Relaxed structures from a DFT study of Ag on Al's site in Y3Al5O12 (Ia-3d)

They can include metastable forms and reference structures, such as a clean host or a free molecule. Learned potentials proposed many of the starting structures, and made any amorphous part.

A periodic cell (AgAl19O48Y12, charge -2), relaxed in r2SCAN with forces of up to 0.10 eV/Å left:
80
Lattice="6.0052 6.0052 -6.0052 6.0052 6.0052 6.0052 6.0052 -6.0052 -6.0052" pbc="T T T"
O 11.617 0.863 -9.891
Al 10.49 0.027 -8.899
O 13.26 2.449 -8.629
O 9.308 1.214 -8.335
Al 12.014 3.001 -7.532
O 8.444 3.398 -7.2
O 7.778 -0.416 -6.609
O 6.861 -3.892 -6.401
O 11.411 1.772 -6.425
O 12.603 4.21 -6.377
Al 9.007 -1.524 -6.005
Al 6.007 0 -6.008
Y 8.99 1.489 -6.002
Al 9.12 4.485 -5.981
Y 15.024 4.52 -6.04
Ag 6.006 5.994 -5.995
O 6.678 1.738 -5.636
O 10.217 -0.37 -5.416
O 13.75 6.379 -5.337
O 8.128 5.612 -5.147
O 8.453 -2.621 -4.762
O 14.412 2.64 -4.784
O 9.684 3.303 -4.795
Y 6.037 -3.014 -4.521
Al 5.98 2.891 -4.485
Y 12.017 2.983 -4.521
O 12.384 0.671 -4.269
O 6.378 -0.589 -4.212
O 11.596 5.405 -4.236
O 8.647 1.223 -3.608
O 15.409 4.812 -3.57
O 9.391 7.252 -3.56
O 7.2 3.568 -3.4
O 13.234 8.406 -3.366
O 4.794 2.328 -3.304
Al 3.004 -3.002 -3.005
Y 4.519 -0.006 -2.984
Al 7.531 -0.001 -3.002
Y 10.526 -0.029 -2.991
Al 3.004 3.003 -3.004
Al 9.009 3.004 -3.006
Y 7.491 6.039 -3.016
Al 10.487 6.008 -3.008
Y 13.501 6.01 -3.024
O 13.224 3.676 -2.704
O 4.784 -2.399 -2.642
O 10.818 2.439 -2.612
O 8.629 -1.244 -2.449
O 2.61 1.194 -2.439
O 9.371 4.784 -2.402
O 6.424 0.602 -1.773
O 11.641 6.595 -1.798
O 5.634 5.334 -1.74
Y 6.002 3.023 -1.492
Al 12.038 3.109 -1.523
Y 11.981 9.021 -1.487
O 8.335 2.704 -1.216
O 3.606 3.366 -1.224
O 9.565 8.626 -1.249
O 9.895 0.395 -0.86
O 4.269 -0.371 -0.673
O 7.803 6.375 -0.593
O 11.342 4.267 -0.375
Al 6.007 0.001 -0.003
Y 2.991 1.485 0.028
Al 8.9 1.523 -0.029
Y 9.03 4.516 -0.005
Al 6.007 6.006 -0.002
Al 9.012 7.531 -0.004
O 5.416 1.797 0.368
O 6.608 4.234 0.415
O 11.148 9.886 0.393
O 10.24 6.421 0.599
O 9.573 2.609 1.192
Al 6.005 3.006 1.523
O 8.709 4.793 2.328
O 4.761 3.559 2.62
Al 7.527 5.98 2.893
Al 3.005 3.004 3
O 6.399 5.148 3.888

A periodic cell (AgAl19O48Y12, atomic moments summing to 1.9 μB), relaxed in r2SCAN:
80
Lattice="6.0052 6.0052 -6.0052 6.0052 6.0052 6.0052 6.0052 -6.0052 -6.0052" pbc="T T T"
O 11.64 0.74 -10.057
Al 10.49 0.002 -8.945
O 13.242 2.418 -8.626
O 9.348 1.216 -8.373
Al 12.01 2.999 -7.511
O 8.414 3.386 -7.214
O 7.785 -0.389 -6.613
O 6.746 -4.051 -6.379
O 11.406 1.777 -6.394
O 12.611 4.213 -6.375
Al 9.006 -1.507 -6.009
Al 6.007 0 -6.007
Y 8.997 1.496 -6.01
Al 9.072 4.486 -6.006
Y 14.976 4.493 -6.027
O 6.636 1.764 -5.638
O 10.219 -0.368 -5.41
O 13.775 6.374 -5.377
O 7.96 5.635 -5.267
O 8.422 -2.622 -4.778
O 14.41 2.63 -4.787
O 9.644 3.346 -4.791
Y 6.028 -2.966 -4.492
Al 6.006 2.941 -4.487
Y 12.006 2.991 -4.514
O 6.377 -0.598 -4.216
O 12.381 0.631 -4.243
O 11.623 5.401 -4.229
O 8.638 1.22 -3.607
O 15.398 4.797 -3.6
O 9.391 7.234 -3.593
O 7.214 3.603 -3.387
O 13.23 8.404 -3.378
O 4.792 2.369 -3.345
Al 3.004 -3.002 -3.004
Y 4.513 0.004 -2.992
Al 7.512 0.002 -3.002
Y 10.499 -0.023 -3.045
Al 3.004 3.003 -3.005
Al 9.009 3.003 -3.005
Y 7.518 6.029 -2.964
Al 10.506 6.003 -3.007
Y 13.507 6.001 -3.017
O 13.227 3.637 -2.664
O 4.788 -2.398 -2.63
O 10.804 2.403 -2.622
O 8.628 -1.228 -2.416
O 2.621 1.208 -2.408
O 9.38 4.787 -2.402
O 6.396 0.605 -1.78
O 5.636 5.374 -1.765
O 11.642 6.603 -1.793
Y 6.012 3.014 -1.496
Al 12.012 3.065 -1.522
Y 11.99 8.971 -1.515
O 8.375 2.661 -1.218
O 3.609 3.375 -1.222
O 9.597 8.627 -1.231
O 10.058 0.371 -0.742
O 4.244 -0.368 -0.631
O 7.8 6.373 -0.599
O 11.383 4.242 -0.37
Ag 0.001 0 -0.001
Al 6.007 0 -0.002
Y 3.042 1.513 0.018
Al 8.947 1.52 -0.002
Y 9.022 4.509 0.001
Al 6.007 6.006 -0.002
Al 9.013 7.512 0
O 5.408 1.792 0.366
O 6.613 4.228 0.385
O 11.272 10.057 0.371
O 10.234 6.395 0.604
O 9.605 2.621 1.206
Al 6.009 3.007 1.502
O 8.67 4.79 2.365
O 4.777 3.587 2.617
Al 7.527 6.003 2.937
Al 3.004 3.003 3.001
O 6.377 5.266 4.048

A periodic cell (AgAl19O48Y12, charge +2), relaxed in r2SCAN with forces of up to 0.26 eV/Å left:
80
Lattice="6.0052 6.0052 -6.0052 6.0052 6.0052 6.0052 6.0052 -6.0052 -6.0052" pbc="T T T"
O 11.657 0.653 -10.161
Al 10.476 -0.027 -8.971
O 13.22 2.401 -8.641
O 9.377 1.219 -8.408
Al 11.999 2.998 -7.506
O 8.379 3.378 -7.234
O 7.787 -0.359 -6.623
O 6.648 -4.144 -6.372
O 11.401 1.786 -6.375
O 12.605 4.218 -6.38
Al 8.996 -1.492 -6.021
Al 12.008 0.003 -6.013
Y 9.005 1.503 -6.021
Al 9.053 4.476 -6.046
Y 14.911 4.474 -6.025
O 6.6 1.786 -5.65
O 10.216 -0.365 -5.415
O 7.86 5.655 -5.369
O 13.788 6.378 -5.415
O 8.397 -2.623 -4.799
O 14.396 2.623 -4.796
O 9.613 3.376 -4.797
Y 6.014 -2.898 -4.474
Al 6.035 2.96 -4.48
Y 11.998 3.005 -4.509
O 6.372 -0.591 -4.223
O 12.374 0.604 -4.231
O 11.644 5.403 -4.23
O 8.619 1.225 -3.627
O 15.386 4.787 -3.64
O 9.379 7.224 -3.619
O 4.789 2.398 -3.38
O 7.223 3.634 -3.382
O 13.229 8.396 -3.393
Y 10.464 -0.007 -3.112
Al 9.004 -2.997 -3.01
Y 4.501 0.01 -3.009
Al 7.496 0.013 -3
Al 9.004 3.007 -3.01
Al 15.011 3.008 -3.012
Al 10.511 6.002 -3.02
Y 13.511 6.001 -3.015
Y 7.548 6.022 -2.914
O 4.785 -2.383 -2.627
O 10.784 2.377 -2.638
O 13.225 3.617 -2.643
O 8.629 -1.208 -2.401
O 2.627 1.227 -2.383
O 9.388 4.79 -2.393
O 6.363 0.614 -1.791
O 5.639 5.412 -1.791
O 11.638 6.607 -1.801
Y 11.997 8.916 -1.556
Y 6.011 3.011 -1.503
Al 11.976 3.054 -1.547
O 8.396 2.636 -1.224
O 3.616 3.39 -1.228
O 9.611 8.64 -1.22
O 10.151 0.359 -0.655
O 4.221 -0.36 -0.607
O 7.795 6.377 -0.607
O 11.409 4.227 -0.377
Al 6.002 0.006 -0.007
Ag 12.006 0.001 -0.008
Y 3.096 1.547 0.007
Al 8.96 1.539 0.024
Y 9.009 4.506 0.001
Al 12.008 6.008 -0.01
Al 9.015 7.503 -0.001
O 11.361 10.153 0.344
O 5.405 1.799 0.363
O 6.611 4.226 0.358
O 10.227 6.373 0.601
O 9.635 2.634 1.215
Al 6.011 3.017 1.491
O 8.639 4.793 2.386
O 4.788 3.618 2.622
Al 7.539 6.04 2.946
Al 9.007 3.006 2.995
O 6.357 5.363 4.138

A periodic cell (AgAl19O48Y12, charge -1, atomic moments summing to 0.9 μB), relaxed in r2SCAN with forces of up to 0.14 eV/Å left:
80
Lattice="6.0052 6.0052 -6.0052 6.0052 6.0052 6.0052 6.0052 -6.0052 -6.0052" pbc="T T T"
O 11.633 0.76 -10.038
Al 10.495 0.009 -8.945
O 13.243 2.41 -8.634
O 9.339 1.215 -8.37
Al 12.015 2.997 -7.525
O 8.436 3.396 -7.204
O 7.781 -0.399 -6.608
O 6.765 -4.043 -6.388
O 11.412 1.774 -6.411
O 12.612 4.21 -6.381
Y 14.985 4.525 -6.052
Al 9.005 -1.52 -6.012
Y 8.995 1.491 -6.011
Al 9.12 4.483 -5.983
O 6.641 1.765 -5.646
O 10.215 -0.372 -5.421
O 13.743 6.386 -5.336
O 8.133 5.623 -5.152
O 8.424 -2.638 -4.788
O 14.409 2.636 -4.784
O 9.679 3.305 -4.794
Y 6.029 -2.996 -4.507
Al 5.997 2.941 -4.496
Y 12.014 2.981 -4.513
O 6.371 -0.59 -4.218
O 12.376 0.64 -4.247
O 11.603 5.394 -4.236
O 8.631 1.224 -3.619
O 15.398 4.801 -3.591
O 9.412 7.264 -3.551
O 7.21 3.589 -3.397
O 13.226 8.416 -3.367
O 4.792 2.36 -3.345
Y 4.516 0.003 -2.993
Al 7.518 0.002 -3.006
Y 10.491 -0.021 -3.015
Al 9.008 3.003 -3.007
Y 7.522 6.025 -3.001
Al 10.499 6.003 -3.007
Y 13.502 6.002 -3.02
O 13.224 3.645 -2.667
O 4.789 -2.41 -2.647
O 10.805 2.418 -2.616
O 8.602 -1.262 -2.465
O 2.619 1.202 -2.42
O 9.384 4.782 -2.395
O 6.414 0.611 -1.777
O 5.64 5.365 -1.766
O 11.645 6.596 -1.795
Y 6.002 3.024 -1.5
Al 12.019 3.064 -1.517
Y 11.988 9.001 -1.506
O 8.337 2.702 -1.219
O 3.608 3.37 -1.229
O 9.592 8.641 -1.227
O 9.877 0.382 -0.868
O 4.273 -0.381 -0.676
O 7.8 6.377 -0.592
O 11.376 4.24 -0.367
Al 6.005 0 -0.004
Ag 12.007 0 -0.006
Y 3.028 1.481 0.034
Al 8.895 1.523 -0.029
Y 9.021 4.516 -0.002
Al 6.006 6.006 -0.005
Al 12.01 6.005 -0.004
Al 9.011 7.524 -0.001
O 5.404 1.794 0.367
O 6.603 4.232 0.398
O 11.247 10.047 0.376
O 10.235 6.405 0.595
O 9.58 2.611 1.191
Al 6.001 3.007 1.51
O 8.676 4.792 2.358
O 4.772 3.592 2.619
Al 7.519 5.997 2.933
Al 3.003 3.002 2.998
Al 9.008 3.003 2.999
Al 9.008 9.009 2.998
O 6.379 5.244 4.024

A periodic cell (AgAl19O48Y12, charge +1, atomic moments summing to 0.9 μB), relaxed in r2SCAN with forces of up to 0.11 eV/Å left:
80
Lattice="6.0052 6.0052 -6.0052 6.0052 6.0052 6.0052 6.0052 -6.0052 -6.0052" pbc="T T T"
O 11.654 0.742 -10.037
Al 10.489 -0.004 -8.939
O 13.254 2.424 -8.615
O 9.352 1.216 -8.378
Al 12.01 2.999 -7.506
O 8.397 3.378 -7.232
O 7.788 -0.375 -6.617
O 6.668 -4.146 -6.371
O 11.402 1.779 -6.392
O 12.616 4.214 -6.376
Al 9.001 -1.502 -6.015
Y 9.001 1.499 -6.017
Al 9.05 4.479 -6.033
Y 14.953 4.478 -6.025
O 6.614 1.782 -5.649
O 10.22 -0.373 -5.409
O 13.796 6.369 -5.407
O 7.87 5.642 -5.343
O 8.4 -2.633 -4.797
O 14.414 2.628 -4.797
O 9.625 3.369 -4.797
Y 6.02 -2.952 -4.471
Al 6.032 2.962 -4.487
Y 12.007 2.992 -4.517
O 12.389 0.629 -4.258
O 6.381 -0.597 -4.22
O 11.644 5.398 -4.232
O 8.633 1.22 -3.622
O 15.401 4.793 -3.614
O 9.381 7.213 -3.613
O 4.795 2.389 -3.374
O 7.227 3.619 -3.381
O 13.233 8.394 -3.393
Y 10.502 -0.03 -3.09
Y 4.515 0.005 -3.006
Al 7.511 0.006 -3.002
Al 9.012 3 -3.009
Al 10.515 5.994 -3.017
Y 13.511 5.996 -3.011
Y 7.521 6.03 -2.93
O 4.791 -2.393 -2.624
O 10.797 2.381 -2.638
O 13.229 3.612 -2.646
O 8.644 -1.212 -2.403
O 2.624 1.207 -2.403
O 9.392 4.781 -2.396
O 6.382 0.602 -1.787
O 5.635 5.372 -1.76
O 11.644 6.597 -1.798
Y 6.017 3.009 -1.503
Al 11.992 3.039 -1.532
Y 12.004 8.952 -1.545
O 8.399 2.633 -1.222
O 3.611 3.373 -1.222
O 9.624 8.633 -1.221
O 10.155 0.36 -0.675
O 4.229 -0.369 -0.611
O 7.804 6.374 -0.609
O 11.411 4.219 -0.369
Al 6.01 -0.003 -0.007
Y 3.072 1.522 0.006
Al 8.974 1.522 0.015
Y 9.023 4.502 0
Al 6.01 6.003 -0.007
Al 12.015 6.003 -0.006
Al 9.024 7.502 -0.003
O 5.409 1.785 0.357
O 6.623 4.222 0.373
O 11.356 10.148 0.353
O 10.237 6.376 0.598
O 9.628 2.623 1.213
Al 6.015 3.002 1.487
O 8.674 4.786 2.36
O 4.771 3.575 2.597
Al 7.536 6.007 2.92
Al 3.007 3 2.996
Al 9.012 3.001 2.996
Al 9.013 9.007 2.995
O 6.37 5.255 4.016
Ag 6.01 6.003 5.998

A periodic cell (AgAl19O48Y12, charge -2), relaxed in r2SCAN with forces of up to 0.31 eV/Å left:
80
Lattice="6.0052 6.0052 -6.0052 6.0052 6.0052 6.0052 6.0052 -6.0052 -6.0052" pbc="T T T"
O 11.635 0.584 -10.235
Al 10.509 0 -9.009
O 13.165 2.432 -8.646
O 9.385 1.228 -8.424
Al 11.969 2.996 -7.524
O 8.419 3.366 -7.219
O 7.853 -0.364 -6.578
O 12.684 4.194 -6.493
O 6.595 -4.216 -6.371
O 11.377 1.807 -6.365
Al 9.05 -1.484 -6.013
Al 6.064 0.034 -5.97
Al 12.015 0.013 -6.004
Y 8.996 1.507 -6.003
Al 9.017 4.497 -5.991
Y 15.004 4.498 -6.009
Al 6.01 5.991 -6.008
O 6.679 1.811 -5.518
O 10.251 -0.353 -5.39
O 7.771 5.599 -5.439
O 13.857 6.369 -5.435
O 8.335 -2.514 -4.815
O 14.424 2.638 -4.793
O 9.588 3.374 -4.757
Y 6.017 -3.001 -4.516
Al 5.965 3.009 -4.487
Y 12.023 3.035 -4.507
O 11.955 5.194 -4.398
O 6.36 -0.597 -4.199
O 12.382 0.596 -4.213
O 9.06 7.4 -3.815
O 8.653 1.197 -3.602
O 15.391 4.777 -3.589
O 4.764 2.387 -3.356
O 7.162 3.575 -3.366
O 13.247 8.439 -3.409
Al 8.949 -2.966 -3.038
Y 4.489 0 -3.004
Al 7.507 0.001 -3.004
Y 10.522 0 -3.003
Al 2.999 3 -2.99
Al 8.952 2.968 -2.969
Y 7.563 6.003 -3.002
Ag 10.511 6.013 -3.009
Y 13.458 6.003 -3.003
O 4.764 -2.388 -2.651
O 10.784 2.403 -2.617
O 13.248 3.57 -2.597
O 8.652 -1.197 -2.405
O 2.632 1.21 -2.408
O 9.069 4.613 -2.194
O 6.361 0.597 -1.807
O 5.629 5.42 -1.776
O 11.954 6.815 -1.609
Y 6.018 3 -1.494
Al 12.002 3.018 -1.495
Y 12.021 8.976 -1.497
O 9.587 8.636 -1.251
O 8.337 2.515 -1.193
O 3.637 3.362 -1.196
O 4.231 -0.388 -0.601
O 10.251 0.353 -0.616
O 7.771 6.411 -0.568
O 11.431 4.253 -0.373
Al 6.064 -0.035 -0.036
Y 2.991 1.505 0.031
Al 9.05 1.484 0.006
Y 8.999 4.5 -0.035
Al 9.017 7.513 -0.016
O 5.425 1.753 0.371
O 6.595 4.215 0.364
O 11.377 10.203 0.36
O 10.236 6.393 0.599
O 9.642 2.643 1.195
Al 5.997 2.987 1.494
O 8.636 4.795 2.405
O 4.777 3.601 2.615
Al 9.004 3.005 2.988
Al 7.507 6.005 3.002
O 6.377 5.409 4.211

A periodic cell (AgAl19O48Y12), relaxed in r2SCAN with forces of up to 0.30 eV/Å left:
80
Lattice="6.0052 6.0052 -6.0052 6.0052 6.0052 6.0052 6.0052 -6.0052 -6.0052" pbc="T T T"
O 11.623 0.614 -10.234
Al 10.506 -0.002 -9.01
O 13.203 2.404 -8.661
O 9.387 1.225 -8.419
Al 11.999 2.994 -7.519
O 8.421 3.389 -7.231
O 7.821 -0.406 -6.553
O 6.573 -4.164 -6.357
O 11.396 1.788 -6.383
O 12.652 4.199 -6.425
Al 9.044 -1.526 -5.985
Al 12.01 0.005 -6.013
Y 9.022 1.486 -6.041
Al 9.008 4.497 -5.979
Y 15.022 4.494 -6.008
Al 12.028 5.973 -5.995
Al 6.089 0.062 -5.946
O 6.663 1.811 -5.581
O 10.245 -0.375 -5.399
O 7.783 5.647 -5.41
O 13.832 6.37 -5.416
O 8.437 -2.66 -4.768
O 14.414 2.628 -4.786
O 9.576 3.331 -4.788
Y 6.027 -2.989 -4.503
Al 5.952 2.995 -4.504
Y 12.012 3.028 -4.518
O 11.804 5.267 -4.261
O 6.367 -0.648 -4.223
O 12.387 0.595 -4.224
O 8.63 1.151 -3.621
O 15.399 4.774 -3.604
O 9.334 7.214 -3.552
O 4.756 2.363 -3.376
O 7.156 3.537 -3.375
O 13.281 8.45 -3.432
Y 13.524 5.998 -3.076
Al 3.017 -2.999 -3.018
Y 4.493 -0.006 -2.987
Al 7.504 -0.046 -2.993
Y 10.516 -0.011 -3.02
Al 8.933 2.891 -3.041
Al 2.997 2.989 -2.991
Y 7.483 6.027 -3.038
Al 9.034 8.99 -2.972
O 4.788 -2.394 -2.648
O 10.768 2.392 -2.648
O 13.248 3.57 -2.629
O 8.652 -1.24 -2.395
O 2.641 1.202 -2.369
O 9.044 4.609 -2.387
Ag 10.527 5.808 -2.398
O 6.364 0.574 -1.801
O 5.634 5.408 -1.792
O 11.979 6.879 -1.698
Y 5.996 2.985 -1.511
Al 12.001 3.001 -1.543
Y 12.092 9.104 -1.508
O 8.359 2.575 -1.206
O 3.627 3.348 -1.199
O 9.634 8.631 -1.204
O 4.231 -0.398 -0.587
O 10.234 0.361 -0.621
O 11.342 4.37 -0.596
O 7.792 6.386 -0.596
Al 12 0.022 -0.001
Y 3.052 1.476 0.036
Al 9.037 1.493 -0.003
Y 8.917 4.484 0.039
Al 9.013 7.51 0.006
O 5.409 1.757 0.375
O 6.595 4.209 0.353
O 11.403 10.232 0.368
O 10.25 6.377 0.567
O 9.67 2.657 1.179
Al 6.008 2.985 1.495
O 8.643 4.806 2.384
O 4.818 3.608 2.644
Al 7.514 6.022 2.998
O 6.385 5.443 4.221

A periodic cell (AgAl19O48Y12, atomic moments summing to 1.8 μB), relaxed in r2SCAN with forces of up to 0.28 eV/Å left:
80
Lattice="6.0052 6.0052 -6.0052 6.0052 6.0052 6.0052 6.0052 -6.0052 -6.0052" pbc="T T T"
O 11.626 0.595 -10.233
Al 10.513 -0.007 -9.005
O 13.194 2.419 -8.636
O 9.4 1.221 -8.407
Al 11.987 3.002 -7.504
O 8.422 3.365 -7.214
O 7.843 -0.389 -6.562
O 6.604 -4.216 -6.371
O 11.392 1.792 -6.365
O 12.639 4.208 -6.399
Al 9.052 -1.514 -5.99
Al 6.065 -0.005 -5.953
Y 9.015 1.491 -6.001
Al 9.012 4.496 -5.989
Y 15.026 4.493 -6.012
O 6.648 1.786 -5.588
O 10.251 -0.375 -5.379
O 7.775 5.613 -5.416
O 13.845 6.364 -5.424
O 8.394 -2.617 -4.786
O 14.423 2.631 -4.793
O 9.607 3.381 -4.757
Y 6.007 -3.002 -4.507
Al 5.968 2.986 -4.503
Y 12.03 2.978 -4.5
O 11.864 5.302 -4.304
O 6.374 -0.624 -4.198
O 12.384 0.604 -4.207
O 9.16 7.29 -3.721
O 8.649 1.185 -3.61
O 15.406 4.771 -3.602
O 4.77 2.37 -3.367
O 7.174 3.556 -3.376
O 13.259 8.424 -3.4
Al 3.013 -3.003 -3.006
Al 8.982 -2.975 -2.995
Y 4.498 -0.005 -3
Al 7.511 -0.013 -2.996
Y 10.522 -0.009 -3
Al 8.957 2.942 -3.001
Al 3.006 2.991 -2.997
Y 7.456 5.996 -3.007
Y 13.574 6.007 -3.016
Ag 10.518 5.972 -2.884
O 4.78 -2.389 -2.635
O 10.784 2.416 -2.627
O 13.246 3.586 -2.621
O 8.649 -1.215 -2.385
O 2.634 1.205 -2.396
O 9.089 4.671 -2.275
O 6.371 0.598 -1.8
O 5.624 5.4 -1.776
O 11.947 6.751 -1.685
Y 6.005 2.995 -1.501
Al 12.015 3.006 -1.502
Y 12.062 9.034 -1.498
O 8.372 2.576 -1.204
O 3.628 3.356 -1.204
O 9.618 8.602 -1.243
O 4.228 -0.379 -0.586
O 10.246 0.359 -0.619
O 7.776 6.39 -0.578
O 11.416 4.252 -0.401
Al 6.044 0.001 -0.037
Y 2.985 1.49 -0.025
Al 9.045 1.491 0
Y 8.972 4.492 0.027
Al 6.009 6.006 0.007
Al 9.014 7.499 -0.004
Al 12.012 12.002 -0.004
O 5.41 1.758 0.384
O 6.604 4.21 0.369
O 11.39 10.207 0.362
O 10.242 6.367 0.577
O 9.641 2.636 1.206
Al 6.01 2.987 1.5
O 8.643 4.793 2.398
O 4.793 3.581 2.638
Al 7.511 6.002 3.003
O 6.383 5.397 4.214

A periodic cell (AgAl19O48Y12, charge +2), relaxed in r2SCAN with forces of up to 0.37 eV/Å left:
80
Lattice="6.0052 6.0052 -6.0052 6.0052 6.0052 6.0052 6.0052 -6.0052 -6.0052" pbc="T T T"
O 11.681 0.61 -10.222
Al 10.552 -0.009 -9.021
O 13.252 2.424 -8.631
O 9.422 1.211 -8.408
Al 12.014 3.02 -7.501
O 8.461 3.378 -7.211
O 7.875 -0.384 -6.554
O 6.61 -4.18 -6.378
O 11.435 1.749 -6.419
O 12.516 4.242 -6.273
Al 9.073 -1.515 -5.985
Y 9.06 1.499 -6.01
Al 9.062 4.511 -5.977
Y 15.038 4.465 -5.995
Al 6.005 5.998 -5.993
Al 6.166 0.084 -5.907
O 6.706 1.819 -5.556
O 10.281 -0.384 -5.391
O 7.806 5.627 -5.416
O 13.706 6.316 -5.358
O 8.429 -2.634 -4.783
O 14.42 2.603 -4.815
O 9.696 3.382 -4.761
Y 6.045 -3.018 -4.489
Y 12.05 2.788 -4.527
Al 5.983 3.007 -4.506
O 6.394 -0.669 -4.247
O 12.401 0.567 -4.231
O 10.414 6.461 -3.819
O 8.678 1.153 -3.658
O 9.253 7.294 -3.718
O 15.411 4.799 -3.631
O 4.761 2.387 -3.396
O 7.201 3.553 -3.385
O 13.286 8.423 -3.414
Y 4.492 0.021 -3.09
Al 7.534 -0.032 -3.064
Al 3.044 -2.986 -2.992
Al 9.025 -2.93 -2.974
Y 10.528 -0.044 -2.993
Al 8.959 2.862 -3.011
Al 15.02 3.02 -3.037
Y 7.51 5.937 -3.025
Y 13.637 6.093 -3.001
O 13.164 3.697 -2.736
O 4.818 -2.386 -2.648
O 10.805 2.329 -2.638
O 8.636 -1.212 -2.362
O 2.602 1.242 -2.418
O 9.083 4.527 -2.285
Ag 10.705 5.511 -2.172
O 6.379 0.608 -1.916
O 5.658 5.369 -1.807
Al 12.037 2.972 -1.559
O 12.046 6.798 -1.649
Y 6.001 3.025 -1.541
Y 12.093 9.069 -1.495
O 8.322 2.493 -1.182
O 3.587 3.373 -1.246
O 9.644 8.604 -1.242
O 4.251 -0.35 -0.63
O 10.208 0.334 -0.557
O 11.376 4.319 -0.566
O 7.809 6.351 -0.611
Al 6.039 0.065 -0.252
Y 2.967 1.494 -0.088
Al 8.985 1.446 0.045
Al 6.02 5.969 -0.028
Al 9.036 7.475 -0.027
Y 8.868 4.424 0.078
O 5.432 1.761 0.297
O 6.597 4.191 0.364
O 11.401 10.219 0.365
O 10.275 6.347 0.549
O 9.648 2.61 1.213
Al 6.008 2.951 1.488
O 8.65 4.794 2.403
O 4.811 3.577 2.634
Al 7.513 5.994 3.011
O 6.38 5.423 4.229

A periodic cell (AgAl19O48Y12, charge +2, atomic moments summing to 1.8 μB), relaxed in r2SCAN:
80
Lattice="6.0052 6.0052 -6.0052 6.0052 6.0052 6.0052 6.0052 -6.0052 -6.0052" pbc="T T T"
Al 12.001 0.005 -12
O 11.653 0.605 -10.208
Al 10.514 -0.003 -9.007
O 13.191 2.465 -8.632
O 9.392 1.21 -8.399
Al 11.963 2.992 -7.486
O 8.408 3.378 -7.224
O 7.788 -0.368 -6.61
O 6.587 -4.206 -6.37
O 11.407 1.752 -6.377
O 12.662 4.188 -6.414
Al 12.082 5.924 -6.054
Al 9.024 -1.496 -6.015
Y 9.016 1.505 -6.013
Al 9.015 4.498 -6.011
Y 15.026 4.515 -5.977
Al 6.001 -0.018 -5.944
O 6.604 1.781 -5.656
O 10.221 -0.367 -5.398
O 7.792 5.624 -5.402
O 13.809 6.414 -5.45
O 8.363 -2.58 -4.799
O 14.424 2.612 -4.789
O 9.639 3.372 -4.807
Y 5.99 -3.003 -4.503
Y 12.092 2.877 -4.508
Al 5.998 2.998 -4.512
O 11.927 5.135 -4.283
O 6.361 -0.585 -4.179
O 12.39 0.541 -4.232
O 8.633 1.236 -3.621
O 15.391 4.782 -3.599
Ag 10.486 6.199 -3.593
O 9.016 7.406 -3.588
O 4.804 2.39 -3.368
O 7.223 3.603 -3.372
O 13.234 8.403 -3.331
Al 9.052 2.993 -3.056
Al 8.952 -2.848 -2.972
Y 4.492 -0.002 -2.993
Y 10.508 0.022 -2.991
Al 7.494 0.052 -2.988
Al 3.028 2.99 -3.007
Y 7.458 5.943 -2.977
Y 13.557 5.985 -2.962
Al 15.007 8.997 -3
O 10.826 2.392 -2.658
O 4.774 -2.388 -2.621
O 13.284 3.578 -2.58
O 9.421 4.838 -2.478
O 8.625 -1.142 -2.366
O 2.631 1.202 -2.398
O 5.624 5.363 -1.785
O 6.361 0.668 -1.748
O 11.722 6.693 -1.729
Y 6.041 2.999 -1.531
Al 12.004 3.026 -1.505
Y 12.027 9.09 -1.486
O 8.463 2.695 -1.253
O 3.67 3.338 -1.184
O 9.584 8.663 -1.228
O 4.238 -0.366 -0.575
O 10.24 0.376 -0.606
O 7.78 6.338 -0.613
O 11.395 4.235 -0.365
Y 2.872 1.512 -0.082
Al 9.036 1.526 -0.029
Y 9.026 4.513 0.036
Al 5.985 5.96 0
Al 9.005 7.499 -0.029
O 6.556 4.112 0.361
O 11.402 10.233 0.388
O 10.219 6.381 0.604
O 5.268 1.542 0.774
O 9.621 2.634 1.216
Al 5.99 2.98 1.576
O 8.643 4.78 2.384
O 4.766 3.628 2.665
Al 7.511 5.982 3.003
O 6.381 5.41 4.229
